Computed values

When the Cd<sub>5</sub>Se<sub>2</sub>Te<sub>3</sub>(010) surface in Cm, No. 8 (4.6 Å film) is calculated with HSE06, the calculated direct band gap is 2.705 eV. We ran PBE+D4 on a sheet of As4P3I3 in Cm (1 layer) and found that its calculated direct band gap is 0.362 eV. We ran HSE06@PBE on the Na<sub>2</sub>HgO<sub>2</sub>(100) surface in I4/mmm, No. 139 (3.5 Å film) and found that its calculated direct band gap is 3.180 eV. We ran r2SCAN+rVV10 on 1T-hafnium(IV) selenide and found that its calculated direct band gap is 1.778 eV. In experiments on HfSe2 (P-3m1), the smallest direct gap is 2.02 eV (1T, reflectivity). When the CuBiOTe(100) surface in P4/nmm, No. 129 (4.0 Å film) is calculated with r2SCAN+rVV10 (remark: doubtful: the gap is so narrow that the bands may be crossed or inverted), the calculated direct band gap is 0.784 eV. When a freestanding sheet of HfPt<sub>2</sub>S<sub>6</sub> in C2/m, No. 12 (2 layers) is calculated with PBE+D3(BJ), the calculated direct band gap is 1.288 eV. When a freestanding sheet of SnSSe in P3m1, No. 156 (3 layers) is calculated with HSE06@PBE, the calculated direct band gap is 1.740 eV. We ran HSEsol on the cubic indium mononitride(110) surface (3.6 Å film) and found that its calculated direct band gap is 2.019 eV. In the lab, bulk InN (zincblende, F-43m) shows a band gap of 0.61 eV (direct). When the Al<sub>3</sub>P<sub>2</sub>As(010) surface in Imm2, No. 44 (17.8 Å film) is calculated with HSE06@PBE, the calculated direct band gap is 2.315 eV. We ran HSE06 on PbS in P63mc and found that its calculated direct band gap is 1.329 eV. Measurements on PbS (rocksalt, Fm-3m) find a smallest direct gap of 0.41 eV (300 K). When α-cristobalite gallium(III) phosphate is calculated with PBE, the calculated direct band gap is 4.792 eV. When GaPO4 (P3121) is measured, the band gap is 7.1 eV. We ran HSE06@PBE on a (111) slab of thallium hexachlorostannate (Tl<sub>2</sub>SnCl<sub>6</sub>) in Fm-3m, No. 225 (17.8 Å film) and found that its calculated direct band gap is 3.836 eV. When the (100) surface of β-Ga2O3 in C2/m (11.9 Å film) is calculated with LDA, the calculated direct band gap is 2.278 eV. As measured, bulk Ga2O3 (β, monoclinic, C2/m) has a smallest direct gap of 4.76 eV. When the (100) surface of Li2CN2 in I4/mmm (7.4 Å film) is calculated with PBE, the calculated direct band gap is 3.574 eV. We ran HSEsol on the (11-20) surface of CuYOS in R3m (5.7 Å film) and found that its calculated direct band gap is 2.705 eV. When the (11-20) surface of GaAlN2 in P3m1 (6.3 Å film) is calculated with HSE06@PBE, the calculated direct band gap is 3.551 eV.